First-principles data

compound & symmetry & case & theory & formation energy [eV per atom] & lab value \\
\hline
CoPd2Te2 & C2 & - & DFT-PBEsol & -0.20 & - \\
ScTi4Mn2 & I4/mmm & - & DFT (r2SCAN) & -0.02 & - \\
Ba3SrO3 & P4/nmm & - & DFT (r2SCAN) & -2.39 & - \\
V2O3 & P-1 & - & r2SCAN+U & -2.49 & V2O3 (R-3c): formation enthalpy -1219 kJ/mol, or -2.527 eV/atom (298 K) \\
ordered Ta0.25Nb0.75Mn2Sn & Pm-3m & - & DFT-PBEsol & -0.04 & - \\
Zr2GeO2 & P21/m & without spin polarization & DFT (r2SCAN) & -2.54 & - \\
Cs2Te & P63/mmc & - & r2SCAN+rVV10 & -1.11 & Cs2Te (Pnma): formation enthalpy -363 kJ/mol, or -1.254 eV per atom (at 298.15 K, by solution calorimetry) \\
TaNiO4 & I41md & - & hybrid DFT (HSE06) & -2.10 & - \\
Ni2KO4 & P21/m & - & r2SCANh & -1.30 & - \\
Zr2OSe3 & R-3m & - & r2SCAN+rVV10 & -2.09 & - \\
Sc3Se5 & P2 & no spin & r2SCAN+rVV10 & -1.80 & - \\
SrNaP & P-62m & - & DFT (r2SCAN) & -0.99 & - \\
RuSr2O5 & P21/c & - & hybrid DFT (HSE06) & -1.93 & - \\
Bi2Sr4Te & I-42d & - & optB86b-vdW & -1.24 & - \\
TlSbO3 & P-31c & - & r2SCAN+rVV10 & -1.43 & - \\
Zn3NiTe5 & P3m1 & - & r2SCAN+rVV10 & -0.33 & - \\